First-principles data

Formula & Symmetry & System & Functional & Remark & Result & lab value \\
\hline
CoO$_6$WZn$_2$ & R3, No. 146 & - & r2SCAN+U & - & heat of formation -1.80 eV atom⁻¹ & - \\
trigonal K$_3$Ti$_2$F$_9$ & P321 & - & r2SCAN+U & - & maximum magnetic moment on an individual atom 0.68 Bohr magnetons; magnetization 0.00 T; ferromagnetic stabilization energy relative to the lowest competing magnetic order -5 meV per magnetic atom & - \\
orthorhombic ZrIr & Pnma & - & PBE & - & net magnetization 0.00 μB per atom & - \\
tetragonal La$_2$Cu$_2$Sb$_3$As & I4mm & - & r2SCAN+rVV10 & - & net magnetization 0.00 μB per atom & - \\
LiLuIrSb & F-43m & - & PBE & - & heat of formation -0.72 eV atom⁻¹ & - \\
cubic V$_6$SnSi & Pm-3 & - & PBE & - & elastic shear modulus 51 GPa; modulus of elasticity 138 GPa & - \\
K3B6O10Br & R3m & - & PBE & - & heat of formation -2.35 eV atom⁻¹ & - \\
monoclinic CuMg$_3$Ni$_2$O$_6$ & C2/m & - & r2SCAN+U & - & computed band gap E$_g$ 1.03 eV & - \\
orthorhombic KAgF$_3$ & Pnma & - & a study of an altermagnet's splitting in HSE06 (with r2SCAN's k-mesh correction) & - & HSE06 mean altermagnetic band splitting 0.003 eV & - \\
monoclinic Na$_3$Cd$_2$IrO$_6$ & C2/m & - & r2SCAN & - & maximum magnetic moment on an individual atom 0.86 Bohr magnetons; magnetization 0.00 T; ferromagnetic stabilization energy relative to the lowest competing magnetic order -6 meV per magnetic atom & - \\
rhombohedral Re$_5$Os$_2$B$_4$ & R-3m & - & r2SCAN & - & volume 11.6 Å^3/atom & - \\
tetragonal perovskite SrHfO$_3$ & - & - & PBE0 & - & computed band gap E$_g$ 6.49 eV & SrHfO3 (cubic perovskite, Pm-3m): band gap 6.1 eV \\
monoclinic Be$_2$ScF$_7$ & C2/m & - & r2SCAN & - & volume 16.7 Å^3/atom & - \\
tetragonal TlLaMo$_2$O$_8$ & I-4 & - & r2SCANh & - & heat of formation -2.41 eV atom⁻¹ & - \\
hexagonal CaCo$_5$ & P6/mmm & - & r2SCAN & - & computed band gap E$_g$ 0.00 eV & - \\
tetragonal double perovskite Sr$_2$CaWO$_6$ & - & - & HSE06 & - & computed band gap E$_g$ 4.55 eV & Sr2CaWO6 (P21/c): optical gap 3.6 eV (at room temperature, from the onset of optical absorption) \\
orthorhombic CdSnSeBr$_2$ & Cmcm & gap: G0W0, wavelength: 589, thickness: 500 & r2SCAN+rVV10 with independent particles and G0W0's gap, at long wavelengths & - & static refractive index in the independent-particle approximation 2.40; Δn(ω→0) in the IPA 0.078 & - \\
hexagonal Zr$_6$FeZn$_2$ & P-62m & - & PBEsol & - & net magnetization 0.00 μB per atom & - \\
rhombohedral Rh$_3$Te$_8$ & R-3 & - & PBE & - & elastic shear modulus 41.3 GPa; modulus of elasticity 101 GPa & - \\
monoclinic ThTi$_2$O$_6$ & C2/c & - & PBE & - & heat of formation -3.31 eV atom⁻¹ & ThTi2O6 (brannerite, C2/m): formation enthalpy -3095 kJ/mol (drop solution calorimetry) \\
Be2PdS3 & P-4m2 & - & HSEsol & - & computed minimum direct band gap 2.70 eV; energy relative to the most stable decomposition products 9 meV/atom & - \\
trigonal K$_3$Bi$_2$Cl$_9$ & P321 & - & r2SCAN+rVV10 & - & net magnetization 0.00 μB per atom & - \\
orthorhombic VIr & - & - & r2SCAN & the magnetic order is undecided & net magnetization 0.00 μB per atom & - \\
rhombohedral NiMnO$_2$ & R-3m & - & r2SCAN+U & - & density ρ 6.06 g/cm^3; energy relative to the most stable decomposition products 11 meV/atom & - \\
rhombohedral FeTiSbO$_6$ & R3 & - & r2SCAN+U & - & heat of formation -2.11 eV atom⁻¹ & - \\
cubic TaOsSn & F-43m & - & PBE & - & density ρ 13.30 g/cm^3; energy relative to the most stable decomposition products 184 meV/atom; crystal binding energy relative to isolated atoms 6.57 eV atom⁻¹; density of states at the Fermi level 1.49 per eV per atom & - \\
CsPtHg3 & Pm-3m & - & r2SCAN+rVV10 & - & density ρ 10.23 g/cm^3; energy relative to the most stable decomposition products -60 meV/atom; crystal binding energy relative to isolated atoms 2.15 eV atom⁻¹; density of states at the Fermi level 0.32 per eV per atom & - \\
Mn3RhB & P4mm & - & PBE & - & maximum magnetic moment on an individual atom 2.35 Bohr magnetons; magnetization 0.00 T; spin polarization ratio at the Fermi energy (absolute value) 0.0 % & - \\
Sr2ScGaO5 & Ima2 & - & r2SCAN & - & density ρ 4.82 g/cm^3; energy relative to the most stable decomposition products -29 meV/atom; crystal binding energy relative to isolated atoms 5.82 eV atom⁻¹ & - \\
Cs3P7 & R3c & - & HSE06 & - & computed minimum direct band gap 2.97 eV & - \\
TaO2F & Pmma & - & r2SCAN & - & net magnetization 0.00 μB per atom & - \\
LiCoCl3 & R3c & - & r2SCAN+U+rVV10 & - & density ρ 3.06 g/cm^3; energy relative to the most stable decomposition products 36 meV/atom & - \\